Computed values

triclinic As5 Li6 O24 Sb1 Zn6 in No. 1 by r2SCAN → volume 13.0 Å³/atom
cubic Pd12 Ti1 in No. 204 by r2SCAN → volume 15.4 Å³/atom
triclinic Ca1 F9 Sn2 in No. 1 by r2SCAN → volume 16.9 Å³/atom
tetragonal Ge2 Na2 O1 Ti2 in No. 139 by r2SCAN → volume 18.4 Å³/atom
rhombohedral Ba1 N2 Si1 in No. 146 by r2SCAN → volume 16.1 Å³/atom; vs measured: Ba1 N2 Si1 (Cmce): volume = 15.09 Å³/atom (150 K, diffraction)
orthorhombic Al1 Ba1 O5 Sr1 Y1 in No. 46 by PBE0 → volume 14.1 Å³/atom
tetragonal Al1 H1 O4 Sr3 in No. 140 by r2SCAN → volume 14.1 Å³/atom
trigonal Ga1 Sc2 Se4 Si1 in No. 164 by HSE06 → volume 25.8 Å³/atom
cubic Ba7 Nb4 O24 Rb1 Sc4 in No. 215 by PBEsol → volume 13.8 Å³/atom
triclinic Ca15 Ge1 O20 Zn4 in No. 1 by r2SCANh → volume 13.1 Å³/atom
rhombohedral Al3 O6 V1 in No. 148 by r2SCAN+U → volume 8.9 Å³/atom
rhombohedral Na1 P1 Sn1 in No. 166 by r2SCAN+rVV10 → volume 23.6 Å³/atom
triclinic Ba24 Mo8 O47 S1 in No. 1 by HSEsol → volume 16.0 Å³/atom
InTe in P2/m by r2SCAN+rVV10 → volume 36.4 Å³/atom; vs measured: InTe (Fm-3m): volume = 29.22 Å³/atom (diffraction)
cubic Ni6 Ru1 Zn1 in No. 225 by r2SCAN → volume 11.3 Å³/atom
YRh2Si in P63/mmc by r2SCAN → volume 16.5 Å³/atom